Relaxed structures from a DFT study of Re on Hf's site in HfSiO4 (I41/amd)

They can include metastable forms and reference structures, such as a clean host or a free molecule. Learned potentials proposed many of the starting structures, and made any amorphous part.

A periodic cell (Hf15O64ReSi16, charge +3), relaxed in r2SCAN with forces of up to 0.27 eV/Å left:
96
Lattice="6.5812 -6.5812 5.9708 6.5812 6.5812 5.9708 -6.5812 -6.5812 5.9708" pbc="T T T"
O -1.212 -1.647 2.644
O 1.213 -1.647 2.645
Si 0 -1.646 3.731
Hf 3.286 1.642 3.728
O 3.334 -2.867 4.156
O 3.335 -0.426 4.156
O 0 -2.859 4.817
O 0 -0.434 4.818
Hf -0.001 -4.937 5.23
Si 3.345 -1.647 5.209
O -4.531 -4.912 5.647
O -2.084 -4.934 5.63
O 2.085 -4.935 5.628
O 4.532 -4.913 5.646
O 2.086 1.642 5.629
O 4.532 1.619 5.646
O 2.176 -1.647 6.33
O 4.679 -1.645 6.274
Si -3.299 -4.929 6.717
Si 3.299 -4.929 6.716
Re 6.585 -1.65 6.716
Hf 0 -1.645 6.689
Si 3.299 1.636 6.716
Hf 6.583 4.937 6.743
O 0.001 -6.155 7.116
O 6.58 -6.052 7.103
O 0 -3.71 7.128
O 6.581 2.76 7.103
O 6.581 -3.552 7.157
O 6.581 0.255 7.158
O -3.292 -6.144 7.803
O 3.292 -6.142 7.803
O -3.315 -3.695 7.786
O 3.316 -3.696 7.786
O 3.316 0.403 7.786
O 3.294 2.85 7.804
Hf -3.29 -8.227 8.201
Hf 3.29 -8.227 8.204
Si 0 -4.938 8.193
Si 6.582 -4.883 8.224
Si 6.582 1.59 8.223
Hf 3.216 -1.647 8.26
O 5.423 -1.646 8.5
O 7.74 -1.646 8.502
O -1.203 -1.646 8.614
O 1.203 -1.646 8.614
O -1.213 -8.227 8.66
O 1.213 -8.227 8.659
O -1.207 -4.947 9.292
O 1.207 -4.947 9.291
O 5.361 -4.894 9.276
O 7.802 -4.894 9.278
O 5.361 1.601 9.275
O 7.802 1.601 9.277
Si 0 -8.227 9.715
Hf 3.295 -4.939 9.704
Si 0 -1.646 9.702
Si 6.581 -1.646 9.689
Hf 3.292 1.648 9.704
Hf 9.87 1.647 9.699
O 3.248 -9.448 10.127
O 3.248 -7.006 10.127
O 3.301 -2.853 10.112
O 9.863 -2.852 10.112
O 3.302 -0.439 10.112
O 9.862 -0.44 10.113
O 6.582 -2.859 10.744
O 6.582 -0.433 10.744
O -0.001 -2.85 10.789
O 0 -0.443 10.789
O -0.001 -9.386 10.901
O -0.001 -7.068 10.903
Hf 0.003 -11.592 11.146
Hf 0.002 -4.861 11.145
Si 3.237 -8.227 11.179
Hf 6.58 -4.937 11.2
Si 3.293 -1.646 11.211
Si 9.871 -1.646 11.212
O 2.049 -4.962 11.618
O 4.497 -4.939 11.601
O 1.904 -8.226 12.246
O 4.407 -8.227 12.3
O 2.065 -1.647 12.275
O 4.51 -1.646 12.287
O 8.653 -1.646 12.288
O 11.099 -1.646 12.277
Si 3.283 -4.945 12.687
Hf 6.58 -1.647 12.687
O 6.582 -6.163 13.098
O 6.582 -3.717 13.086
O 3.266 -6.178 13.757
O 3.288 -3.731 13.774
Hf 3.365 -8.227 14.227
Si 6.581 -4.935 14.163
O 5.375 -4.927 15.263
O 7.788 -4.927 15.262

A periodic cell (Hf15O64ReSi16, charge +1, atomic moments summing to 1.9 μB), relaxed in r2SCAN with forces of up to 0.17 eV/Å left:
96
Lattice="6.5812 -6.5812 5.9708 6.5812 6.5812 5.9708 -6.5812 -6.5812 5.9708" pbc="T T T"
O -1.219 -1.646 2.646
O 1.219 -1.646 2.647
Si 0 -1.652 3.72
Hf 3.301 1.65 3.723
O 3.348 -0.427 4.148
O 3.321 -2.862 4.154
O 0 -2.868 4.796
O 0 -0.446 4.818
Hf 0 -4.936 5.212
Si 3.361 -1.643 5.223
O -4.516 -4.936 5.634
O -2.077 -4.933 5.628
O 2.078 -4.933 5.626
O 4.516 -4.936 5.633
O 2.074 1.643 5.633
O 4.505 1.663 5.623
O 2.144 -1.638 6.309
O 4.608 -1.639 6.317
Si -3.295 -4.931 6.711
Si 3.295 -4.932 6.71
Hf 0 -1.647 6.687
Si 3.294 1.649 6.709
Hf 6.583 4.915 6.716
Re 6.583 -1.747 6.85
O 0 -6.15 7.146
O 6.581 -6.148 7.112
O 0.001 -3.706 7.085
O 6.581 -3.732 7.128
O 6.581 0.341 7.082
O 6.581 2.808 7.126
O -3.279 -6.147 7.794
O 3.28 -6.146 7.795
O -3.324 -3.701 7.777
O 3.324 -3.702 7.777
O 3.294 0.426 7.787
O 3.297 2.86 7.798
Hf -3.284 -8.226 8.205
Hf 3.284 -8.226 8.207
Si 6.582 -4.967 8.223
Si 0 -4.901 8.193
Hf 3.244 -1.642 8.219
Si 6.582 1.572 8.184
O -1.213 -8.287 8.623
O 1.213 -8.286 8.623
O 5.408 -1.657 8.568
O 7.755 -1.657 8.569
O -1.209 -1.646 8.607
O 1.209 -1.646 8.607
O -1.231 -4.828 9.249
O 1.232 -4.829 9.249
O 5.362 -4.95 9.286
O 7.801 -4.95 9.287
O 5.367 1.594 9.271
O 7.796 1.595 9.272
Si 0 -8.153 9.703
Hf 3.28 -4.93 9.698
Si 6.581 -1.655 9.726
Si 0 -1.634 9.696
Hf 3.297 1.652 9.698
Hf 9.865 1.652 9.693
O 3.261 -9.443 10.125
O 3.235 -7.008 10.119
O 3.321 -2.846 10.098
O 9.843 -2.845 10.099
O 3.3 -0.431 10.101
O 9.864 -0.432 10.101
O -0.001 -6.825 10.564
O 6.582 -2.876 10.766
O -0.001 -2.83 10.791
O 0 -0.41 10.763
O 6.582 -0.439 10.776
O 0 -9.28 10.927
Hf 0.002 -11.538 11.181
Si 3.222 -8.223 11.193
Hf 0.002 -4.911 11.16
Hf 6.58 -4.95 11.196
Si 3.296 -1.641 11.194
Si 9.868 -1.641 11.195
O 2.077 -4.919 11.595
O 4.508 -4.939 11.605
O 1.974 -8.22 12.287
O 4.439 -8.219 12.279
O 2.074 -1.645 12.265
O 4.513 -1.64 12.273
O 8.651 -1.64 12.274
O 11.089 -1.645 12.266
Si 3.287 -4.932 12.681
Hf 6.581 -1.654 12.712
O 6.582 -6.161 13.112
O 6.582 -3.731 13.075
O 3.288 -6.156 13.758
O 3.284 -3.72 13.769
Hf 3.336 -8.223 14.186
Si 6.581 -4.925 14.173
O 5.375 -4.895 15.269
O 7.788 -4.896 15.268

A periodic cell (Hf15O64ReSi16, charge -1, atomic moments summing to 3.9 μB), relaxed in r2SCAN with forces of up to 0.16 eV/Å left:
96
Lattice="6.5812 -6.5812 5.9708 6.5812 6.5812 5.9708 -6.5812 -6.5812 5.9708" pbc="T T T"
O -1.22 -1.639 2.663
O 1.221 -1.639 2.664
Si 0 -1.639 3.733
Hf 3.296 1.657 3.729
O 3.322 -2.854 4.153
O 3.323 -0.424 4.154
O 0 -2.861 4.802
O 0 -0.419 4.803
Hf 0 -4.939 5.226
Si 3.32 -1.639 5.242
O -4.507 -4.925 5.635
O -2.077 -4.925 5.639
O 2.078 -4.925 5.638
O 4.507 -4.925 5.634
O 2.078 1.647 5.638
O 4.507 1.648 5.634
O 2.078 -1.64 6.292
O 4.5 -1.639 6.372
Si -3.296 -4.925 6.719
Si 3.296 -4.925 6.718
Hf 0 -1.639 6.711
Re 6.582 -1.64 6.72
Si 3.296 1.647 6.718
Hf 6.583 4.944 6.726
O 0 -6.133 7.142
O 6.581 -6.141 7.142
O 0.001 -3.706 7.111
O 6.581 -3.717 7.067
O 6.581 0.44 7.067
O 6.581 2.865 7.143
O -3.295 -6.144 7.797
O 3.296 -6.144 7.797
O -3.293 -3.712 7.8
O 3.294 -3.713 7.8
O 3.295 0.435 7.8
O 3.296 2.865 7.797
Hf -3.281 -8.22 8.208
Hf 3.281 -8.22 8.21
Si 0 -4.908 8.206
Si 6.582 -4.9 8.194
Hf 3.303 -1.64 8.238
Si 6.582 1.624 8.194
O -1.225 -8.22 8.568
O 1.225 -8.22 8.568
O -1.212 -1.64 8.618
O 1.212 -1.639 8.617
O 5.269 -1.641 8.831
O 7.894 -1.641 8.832
O -1.227 -4.867 9.266
O 1.227 -4.867 9.266
O 5.366 -4.897 9.282
O 7.797 -4.897 9.283
O 5.366 1.62 9.281
O 7.797 1.62 9.283
Si 0 -8.22 9.651
Hf 3.285 -4.923 9.704
Si 0.001 -1.639 9.703
Hf 3.284 1.645 9.704
Hf 9.878 1.646 9.7
Si 6.581 -1.64 9.754
O 3.26 -9.436 10.124
O 3.26 -7.004 10.124
O 3.229 -2.867 10.141
O 9.935 -2.867 10.14
O 3.231 -0.411 10.14
O 9.933 -0.412 10.14
O 0 -9.533 10.572
O 0 -6.908 10.573
O -0.001 -2.851 10.789
O 6.582 -2.863 10.84
O 0 -0.427 10.789
O 6.582 -0.416 10.838
Hf 0.002 -11.495 11.171
Si 3.262 -8.22 11.213
Hf 0.002 -4.946 11.171
Hf 6.58 -4.922 11.197
Si 3.268 -1.639 11.2
Si 9.895 -1.639 11.2
O 2.075 -4.934 11.606
O 4.504 -4.935 11.61
O 2.081 -8.22 12.341
O 4.505 -8.221 12.262
O 2.066 -1.639 12.295
O 4.494 -1.639 12.262
O 8.669 -1.639 12.263
O 11.097 -1.639 12.296
Si 3.286 -4.935 12.69
Hf 6.581 -1.64 12.691
O 6.582 -6.154 13.081
O 6.582 -3.727 13.114
O 3.287 -6.147 13.771
O 3.286 -3.715 13.768
Hf 3.278 -8.22 14.205
Si 6.581 -4.952 14.177
O 5.355 -4.993 15.237
O 7.809 -4.993 15.237

A periodic cell (Hf15O64ReSi16, charge -3), relaxed in r2SCAN with forces of up to 0.30 eV/Å left:
96
Lattice="6.5812 -6.5812 5.9708 6.5812 6.5812 5.9708 -6.5812 -6.5812 5.9708" pbc="T T T"
O -1.225 -1.647 2.662
O 1.226 -1.649 2.665
Si 0 -1.646 3.727
Hf 3.301 1.662 3.732
O 3.296 -2.867 4.141
O 3.291 -0.425 4.143
O -0.004 -2.874 4.784
O 0 -0.418 4.783
Hf 0 -4.953 5.227
Si 3.282 -1.647 5.23
O -4.491 -4.952 5.637
O 4.49 -4.96 5.634
O 4.491 1.66 5.635
O -2.069 -4.931 5.652
O 2.068 -4.922 5.651
O 2.069 1.635 5.651
Re 6.578 -1.648 6.08
O 2.027 -1.65 6.264
O 4.426 -1.646 6.351
Si -3.291 -4.932 6.724
Si 3.291 -4.932 6.723
Hf -0.001 -1.644 6.714
Si 3.291 1.638 6.723
Hf 6.583 4.936 6.744
O -0.007 -3.71 7.089
O 6.571 -3.716 7.074
O 6.582 0.422 7.074
O 6.583 -6.166 7.196
O 0.005 -6.13 7.176
O 6.579 2.873 7.196
O -3.285 -6.151 7.8
O 3.28 -6.151 7.799
O -3.303 -3.722 7.802
O 3.312 -3.725 7.803
O 3.308 0.43 7.802
O 3.285 2.858 7.799
Hf -3.254 -8.227 8.229
Hf 3.253 -8.227 8.229
Si 0.001 -4.883 8.221
Si 6.58 -4.868 8.197
Hf 3.374 -1.647 8.206
Si 6.581 1.574 8.197
O -1.209 -8.217 8.633
O 1.211 -8.232 8.63
O -1.222 -1.644 8.627
O 1.219 -1.647 8.624
O 5.255 -1.643 8.864
O 7.902 -1.649 8.853
O -1.251 -4.781 9.241
O 1.254 -4.761 9.235
O 5.365 -4.893 9.298
O 7.797 -4.889 9.297
O 5.365 1.597 9.297
O 7.797 1.601 9.297
Hf 3.278 -4.918 9.707
Si 0 -1.645 9.701
Si 6.582 -1.646 9.742
Hf 3.276 1.626 9.705
Hf 9.885 1.626 9.703
Si 0.001 -8.228 9.815
O 3.293 -9.448 10.112
O 3.291 -7.006 10.111
O 3.249 -2.876 10.159
O 9.914 -2.877 10.159
O 3.244 -0.414 10.162
O 9.909 -0.417 10.158
O 0.002 -9.801 10.43
O 0.039 -6.657 10.437
O -0.002 -2.838 10.81
O 0.003 -0.453 10.812
O 6.583 -2.863 10.859
O 6.587 -0.429 10.859
Hf 0 -11.551 11.222
Si 3.3 -8.227 11.199
Hf 0.002 -4.903 11.221
Hf 6.58 -4.92 11.2
Si 3.283 -1.646 11.21
Si 9.881 -1.646 11.21
O 2.091 -4.911 11.608
O 4.514 -4.947 11.623
O 4.551 -8.226 12.237
O 2.149 -8.227 12.313
O 2.078 -1.649 12.305
O 4.501 -1.644 12.291
O 8.664 -1.648 12.292
O 11.088 -1.645 12.302
Si 3.291 -4.941 12.694
Hf 6.582 -1.646 12.76
O 6.582 -6.162 13.058
O 6.578 -3.741 13.149
O 3.27 -6.15 13.772
O 3.303 -3.722 13.772
Hf 3.204 -8.226 14.171
Si 6.582 -4.991 14.192
O 5.33 -5.108 15.21
O 7.835 -5.105 15.207

A periodic cell (Hf15O64ReSi16, charge -2, atomic moments summing to 1 μB), relaxed in r2SCAN with forces of up to 0.22 eV/Å left:
96
Lattice="6.5812 -6.5812 5.9708 6.5812 6.5812 5.9708 -6.5812 -6.5812 5.9708" pbc="T T T"
O -1.22 -1.646 2.659
O 1.221 -1.647 2.661
Si 0 -1.646 3.731
Hf 3.296 1.66 3.731
O 3.288 -2.867 4.137
O 3.286 -0.425 4.138
O -0.001 -2.871 4.793
O 0 -0.422 4.793
Hf -0.001 -4.953 5.226
Si 3.276 -1.647 5.219
O 4.495 -4.952 5.637
O -4.495 -4.948 5.639
O -2.07 -4.93 5.647
O 2.07 -4.926 5.646
O 2.07 1.636 5.646
O 4.496 1.656 5.637
Re 6.582 -1.647 6.106
O 2.054 -1.648 6.283
O 4.475 -1.646 6.302
Si -3.29 -4.93 6.722
Si 3.29 -4.93 6.721
Hf 0 -1.645 6.716
Si 3.29 1.637 6.721
Hf 6.583 4.936 6.749
O -0.002 -3.711 7.1
O 6.578 -3.691 7.078
O 6.581 0.399 7.077
O 0.002 -6.139 7.171
O 6.582 -6.144 7.177
O 6.58 2.852 7.176
O -3.283 -6.148 7.8
O 3.28 -6.147 7.8
O -3.303 -3.715 7.797
O 3.307 -3.717 7.797
O 3.305 0.424 7.797
O 3.284 2.855 7.799
Hf -3.271 -8.227 8.221
Hf 3.271 -8.227 8.222
Si 0 -4.894 8.218
Si 6.581 -4.857 8.197
Hf 3.367 -1.647 8.223
Si 6.582 1.565 8.197
O -1.217 -8.223 8.64
O 1.218 -8.23 8.638
O -1.219 -1.645 8.625
O 1.219 -1.647 8.623
O 5.256 -1.645 8.85
O 7.906 -1.648 8.848
O 5.365 -4.889 9.291
O 7.797 -4.887 9.292
O -1.239 -4.816 9.258
O 1.241 -4.809 9.255
O 5.365 1.595 9.291
O 7.798 1.596 9.292
Hf 3.284 -4.92 9.706
Si 0 -1.646 9.698
Si 6.582 -1.647 9.733
Hf 3.282 1.627 9.706
Hf 9.88 1.628 9.702
Si 0.001 -8.227 9.771
O 3.297 -9.449 10.107
O 3.295 -7.006 10.108
O 3.243 -2.875 10.155
O 9.923 -2.875 10.155
O 3.241 -0.416 10.156
O 9.92 -0.418 10.155
O -0.001 -9.728 10.523
O 0.013 -6.727 10.523
O -0.001 -2.838 10.809
O 0.001 -0.455 10.809
O 6.581 -2.862 10.852
O 6.584 -0.431 10.852
Hf 0.001 -11.571 11.221
Si 3.305 -8.227 11.188
Hf 0.002 -4.884 11.22
Hf 6.58 -4.921 11.196
Si 3.28 -1.646 11.209
Si 9.884 -1.646 11.209
O 2.086 -4.921 11.609
O 4.512 -4.946 11.618
O 2.105 -8.229 12.27
O 4.527 -8.227 12.253
O 2.073 -1.647 12.303
O 4.498 -1.645 12.291
O 8.666 -1.647 12.291
O 11.091 -1.645 12.302
Si 3.292 -4.943 12.692
Hf 6.581 -1.647 12.735
O 6.583 -6.161 13.07
O 6.581 -3.734 13.142
O 3.274 -6.158 13.767
O 3.301 -3.726 13.771
Hf 3.214 -8.227 14.19
Si 6.581 -4.979 14.189
O 5.342 -5.063 15.228
O 7.821 -5.06 15.227

A periodic cell (Hf15O64ReSi16, atomic moments summing to 2.9 μB), relaxed in r2SCAN with forces of up to 0.17 eV/Å left:
96
Lattice="6.5812 -6.5812 5.9708 6.5812 6.5812 5.9708 -6.5812 -6.5812 5.9708" pbc="T T T"
O -1.219 -1.642 2.642
O 1.22 -1.642 2.643
Si 0 -1.642 3.713
Hf 3.295 1.646 3.722
O 3.322 -2.859 4.14
O 3.323 -0.426 4.14
O 0 -2.854 4.798
O 0 -0.432 4.8
Hf 0 -4.92 5.226
Si 3.357 -1.643 5.222
O -4.509 -4.937 5.623
O -2.076 -4.927 5.634
O 2.078 -4.927 5.632
O 4.509 -4.937 5.622
O 2.077 1.642 5.632
O 4.51 1.652 5.623
O 2.121 -1.643 6.295
O 4.579 -1.642 6.308
Si -3.299 -4.93 6.708
Si 3.299 -4.93 6.707
Hf 0 -1.64 6.68
Si 3.299 1.645 6.707
Hf 6.583 4.941 6.703
Re 6.582 -1.643 7.034
O 0.001 -6.134 7.132
O 6.581 -6.129 7.121
O 0.001 -3.701 7.102
O 6.581 -3.688 7.132
O 6.581 0.405 7.131
O 6.581 2.845 7.124
O -3.293 -6.145 7.789
O 3.293 -6.144 7.79
O -3.313 -3.707 7.782
O 3.313 -3.708 7.782
O 3.312 0.424 7.782
O 3.296 2.86 7.789
Hf -3.279 -8.224 8.202
Hf 3.279 -8.224 8.204
Si 0 -4.909 8.197
Si 6.582 -4.926 8.208
Hf 3.249 -1.642 8.202
Si 6.582 1.641 8.209
O -1.217 -8.225 8.591
O 1.218 -8.224 8.59
O -1.208 -1.644 8.602
O 1.208 -1.644 8.602
O 5.359 -1.641 8.682
O 7.804 -1.641 8.683
O -1.228 -4.869 9.256
O 1.228 -4.869 9.256
O 5.365 -4.923 9.287
O 7.798 -4.922 9.288
O 5.365 1.636 9.288
O 7.798 1.636 9.289
Si 0 -8.224 9.697
Hf 3.286 -4.935 9.697
Si 0 -1.642 9.697
Hf 3.283 1.651 9.695
Hf 9.88 1.651 9.691
Si 6.581 -1.643 9.785
O 3.26 -9.44 10.111
O 3.26 -7.007 10.11
O 3.289 -2.855 10.102
O 9.875 -2.855 10.103
O 3.289 -0.429 10.103
O 9.875 -0.429 10.103
O 0 -9.525 10.629
O 0 -6.919 10.624
O -0.001 -2.856 10.775
O 6.582 -2.87 10.811
O -0.001 -0.427 10.774
O 6.582 -0.415 10.813
Hf 0.002 -11.483 11.159
Si 3.225 -8.224 11.192
Hf 0.002 -4.964 11.158
Hf 6.581 -4.946 11.196
Si 3.288 -1.642 11.187
Si 9.876 -1.642 11.188
O 2.072 -4.93 11.595
O 4.505 -4.939 11.604
O 2.003 -8.223 12.278
O 4.462 -8.224 12.264
O 2.075 -1.642 12.266
O 4.508 -1.642 12.259
O 8.655 -1.642 12.26
O 11.089 -1.642 12.267
Si 3.283 -4.936 12.678
Hf 6.581 -1.644 12.734
O 6.582 -6.164 13.074
O 6.582 -3.733 13.1
O 3.269 -6.159 13.753
O 3.286 -3.721 13.76
Hf 3.332 -8.223 14.17
Si 6.581 -4.956 14.168
O 5.355 -4.994 15.228
O 7.809 -4.993 15.227

A periodic cell (Hf15O64ReSi16, charge +2, atomic moments summing to 1 μB), relaxed in r2SCAN with forces of up to 0.20 eV/Å left:
96
Lattice="6.5812 -6.5812 5.9708 6.5812 6.5812 5.9708 -6.5812 -6.5812 5.9708" pbc="T T T"
O -1.211 -1.644 2.644
O 1.212 -1.644 2.645
Si 0 -1.644 3.731
Hf 3.285 1.642 3.727
O 3.313 -2.862 4.151
O 3.312 -0.425 4.152
O 0 -2.855 4.818
O 0 -0.432 4.819
Hf 0 -4.929 5.224
Si 3.334 -1.644 5.216
O -4.517 -4.928 5.643
O -2.076 -4.935 5.635
O 2.076 -4.936 5.633
O 4.517 -4.929 5.642
O 2.078 1.649 5.633
O 4.518 1.641 5.641
O 2.14 -1.644 6.321
O 4.606 -1.643 6.289
Si -3.292 -4.933 6.718
Si 3.292 -4.933 6.717
Hf 0 -1.643 6.701
Re 6.583 -1.648 6.715
Si 3.293 1.645 6.717
Hf 6.583 4.938 6.733
O 0.001 -6.157 7.12
O 6.581 -6.085 7.113
O 0 -3.714 7.138
O 6.581 -3.621 7.146
O 6.581 0.327 7.149
O 6.581 2.796 7.111
O -3.289 -6.15 7.8
O 3.289 -6.149 7.8
O -3.296 -3.707 7.792
O 3.296 -3.708 7.792
O 3.298 0.421 7.792
O 3.29 2.861 7.801
Hf -3.294 -8.224 8.212
Hf 3.294 -8.224 8.214
Si 0 -4.942 8.203
Si 6.582 -4.892 8.219
Hf 3.236 -1.644 8.225
Si 6.582 1.602 8.215
O 5.426 -1.647 8.49
O 7.737 -1.646 8.491
O -1.209 -1.643 8.62
O 1.209 -1.643 8.619
O -1.213 -8.223 8.67
O 1.213 -8.223 8.669
O -1.206 -4.958 9.302
O 1.207 -4.959 9.301
O 5.363 -4.913 9.283
O 7.799 -4.913 9.284
O 5.365 1.626 9.283
O 7.798 1.626 9.283
Si 0 -8.224 9.728
Hf 3.295 -4.939 9.702
Si 0.001 -1.642 9.702
Si 6.581 -1.645 9.679
Hf 3.295 1.65 9.706
Hf 9.867 1.651 9.702
O 3.269 -9.443 10.122
O 3.27 -7.005 10.123
O 3.316 -2.85 10.104
O 9.848 -2.85 10.105
O 3.317 -0.438 10.104
O 9.847 -0.438 10.104
O 6.582 -2.856 10.738
O 6.582 -0.432 10.737
O -0.001 -2.852 10.785
O 0 -0.434 10.787
O -0.001 -9.382 10.913
O -0.001 -7.067 10.916
Hf 0.001 -11.569 11.18
Si 3.247 -8.225 11.186
Hf 0.002 -4.878 11.177
Hf 6.58 -4.939 11.194
Si 3.299 -1.644 11.201
Si 9.864 -1.644 11.203
O 2.064 -4.941 11.613
O 4.504 -4.932 11.605
O 1.976 -8.224 12.259
O 4.442 -8.225 12.291
O 2.072 -1.645 12.269
O 4.514 -1.645 12.284
O 8.649 -1.644 12.286
O 11.092 -1.645 12.269
Si 3.289 -4.936 12.689
Hf 6.581 -1.643 12.691
O 6.582 -6.153 13.107
O 6.582 -3.71 13.092
O 3.284 -6.161 13.763
O 3.292 -3.72 13.772
Hf 3.345 -8.225 14.194
Si 6.581 -4.926 14.174
O 5.375 -4.91 15.272
O 7.788 -4.91 15.271

A periodic cell (Hf15O64ReSi16, atomic moments summing to 2.9 μB), relaxed in r2SCAN with forces of up to 0.12 eV/Å left:
96
Lattice="6.5812 -6.5812 5.9708 6.5812 6.5812 5.9708 -6.5812 -6.5812 5.9708" pbc="T T T"
O 1.218 -1.655 2.648
O -1.22 -1.655 2.662
Si 0.001 -1.659 3.729
Hf 3.307 1.648 3.727
O 3.293 -2.876 4.149
O 3.318 -0.44 4.15
O 0.005 -2.88 4.796
O 0.005 -0.444 4.811
Hf 0.004 -4.952 5.216
Si 3.292 -1.659 5.223
O -4.506 -4.951 5.638
O -2.072 -4.94 5.63
O 2.083 -4.949 5.632
O 4.52 -4.931 5.636
O 2.076 1.637 5.634
O 4.509 1.632 5.633
O 2.084 -1.65 6.308
O 4.496 -1.678 6.344
Si -3.286 -4.946 6.716
Si 3.301 -4.941 6.714
Re 6.488 -1.757 6.716
Hf -0.014 -1.654 6.704
Si 3.295 1.635 6.713
Hf 6.588 4.908 6.726
O 6.568 0.361 7.048
O 0.004 -6.156 7.149
O 6.591 -6.157 7.123
O 0.006 -3.72 7.098
O 6.561 -3.746 7.086
O 6.59 2.811 7.136
O -3.28 -6.166 7.794
O 3.293 -6.158 7.797
O -3.289 -3.733 7.797
O 3.313 -3.722 7.791
O 3.29 0.415 7.792
O 3.3 2.848 7.8
Hf -3.283 -8.239 8.205
Hf 3.288 -8.237 8.214
Si 0.007 -4.916 8.201
Si 6.583 -4.949 8.208
Hf 3.284 -1.654 8.226
Si 6.582 1.557 8.179
O -1.217 -8.285 8.605
O 1.22 -8.264 8.585
O -1.189 -1.657 8.607
O 1.232 -1.656 8.626
O 5.462 -1.615 8.593
O 7.945 -1.664 8.82
O -1.22 -4.867 9.262
O 1.237 -4.859 9.259
O 5.366 -4.947 9.282
O 7.801 -4.923 9.28
O 5.368 1.588 9.269
O 7.798 1.567 9.27
Si 0.009 -8.18 9.666
Hf 3.287 -4.948 9.705
Si 6.642 -1.651 9.733
Si 0.012 -1.649 9.701
Hf 3.301 1.642 9.701
Hf 9.874 1.627 9.695
O 3.25 -9.453 10.129
O 3.228 -7.024 10.132
O 3.329 -2.861 10.106
O 9.951 -2.88 10.138
O 3.306 -0.439 10.11
O 9.962 -0.424 10.14
O -0.006 -6.874 10.574
O 0.044 -9.356 10.811
O 6.543 -2.876 10.797
O 0.004 -2.85 10.796
O 0.004 -0.428 10.776
O 6.56 -0.441 10.816
Hf 0.009 -11.539 11.176
Si 3.219 -8.241 11.222
Hf 0.004 -4.937 11.169
Hf 6.583 -4.943 11.195
Si 3.301 -1.653 11.196
Si 9.906 -1.654 11.2
O 4.512 -4.953 11.607
O 2.084 -4.931 11.601
O 4.471 -8.235 12.267
O 2.076 -1.658 12.265
O 8.667 -1.654 12.253
O 11.103 -1.656 12.301
O 4.505 -1.65 12.283
O 2.023 -8.257 12.352
Si 3.294 -4.947 12.687
Hf 6.583 -1.659 12.687
O 6.583 -6.166 13.108
O 6.593 -3.738 13.087
O 3.309 -6.16 13.77
O 3.287 -3.73 13.767
Hf 3.304 -8.24 14.202
Si 6.588 -4.941 14.175
O 5.38 -4.911 15.266
O 7.8 -4.935 15.262

A periodic cell (Hf15O64ReSi16, charge -3), relaxed in r2SCAN with forces of up to 0.29 eV/Å left:
96
Lattice="6.5812 -6.5812 5.9708 6.5812 6.5812 5.9708 -6.5812 -6.5812 5.9708" pbc="T T T"
O -1.192 -1.655 2.67
O 1.273 -1.655 2.673
Si 0.034 -1.655 3.724
Hf 3.325 1.634 3.736
O 3.402 -2.87 4.185
O 3.401 -0.439 4.185
O 0.023 -2.878 4.795
O 0.023 -0.431 4.794
Hf 0.021 -4.998 5.2
Si 3.41 -1.655 5.285
O -2.069 -4.979 5.625
O -4.494 -4.886 5.641
O 2.098 -4.94 5.642
O 4.527 -4.95 5.638
O 2.098 1.627 5.641
O 4.527 1.643 5.636
O 2.1 -1.655 6.265
O 4.543 -1.658 6.482
Si -3.282 -4.941 6.713
Si 3.318 -4.942 6.717
Hf -0.001 -1.654 6.676
Si 3.319 1.631 6.717
Hf 6.684 4.926 6.685
O 0.013 -6.158 7.1
O 6.618 -3.816 7.066
O 0.006 -3.732 7.103
O 6.614 0.505 7.07
O 6.612 -6.213 7.162
Re 6.615 -1.654 7.18
O 6.616 2.903 7.161
O -3.282 -6.157 7.795
O 3.322 -6.161 7.79
O -3.256 -3.741 7.801
O 3.304 -3.731 7.803
O 3.309 0.419 7.801
O 3.318 2.851 7.789
Hf -3.235 -8.236 8.157
Hf 3.316 -8.236 8.206
Si 6.602 -4.959 8.195
Si 0.005 -4.945 8.185
Hf 3.198 -1.656 8.249
Si 6.604 1.651 8.196
O -1.186 -8.233 8.537
O 1.251 -8.234 8.563
O -1.202 -1.654 8.603
O 1.168 -1.65 8.551
O 8.008 -1.623 8.828
O 1.232 -4.953 9.238
O -1.219 -4.911 9.245
O 7.821 -4.958 9.286
O 5.379 -4.925 9.282
O 5.38 1.62 9.282
O 7.821 1.647 9.287
Si 6.426 -1.658 9.539
O 4.737 -1.678 9.621
Si 0.019 -8.235 9.656
Hf 3.27 -4.931 9.703
Si 0 -1.654 9.697
Hf 3.272 1.622 9.703
Hf 9.907 1.637 9.707
O 3.268 -9.449 10.119
O 3.267 -7.022 10.122
O 9.973 -2.891 10.143
O 9.986 -0.416 10.146
O 2.897 -2.958 10.162
O 2.923 -0.352 10.161
O -0.005 -9.538 10.579
O -0.004 -6.936 10.586
O 0.02 -2.879 10.763
O 6.663 -2.869 10.754
O 0.022 -0.431 10.766
O 6.638 -0.441 10.756
Si 3.397 -1.66 11.049
Hf 0.022 -11.453 11.186
Si 3.24 -8.237 11.216
Hf 0.023 -5.019 11.187
Hf 6.604 -4.893 11.169
Si 9.95 -1.654 11.192
O 2.086 -5.009 11.616
O 4.512 -4.9 11.592
O 4.522 -8.236 12.228
O 4.538 -1.663 12.237
O 2.173 -1.653 12.282
O 11.147 -1.658 12.291
O 8.723 -1.649 12.256
O 2.089 -8.243 12.353
Hf 6.628 -1.653 12.599
Si 3.301 -4.948 12.683
O 6.584 -6.156 13.07
O 6.595 -3.73 13.072
O 3.337 -6.15 13.769
O 3.297 -3.734 13.768
Hf 3.299 -8.234 14.18
Si 6.587 -4.945 14.156
O 5.364 -4.98 15.217
O 7.816 -4.944 15.207
